DFT results

SCAN predicts that tetragonal KAuSe2 in P4/mbm has a V/N of 27.4 Å³ per atom. In the lab, it shows a volume of 27.16 Å³/atom (diffraction).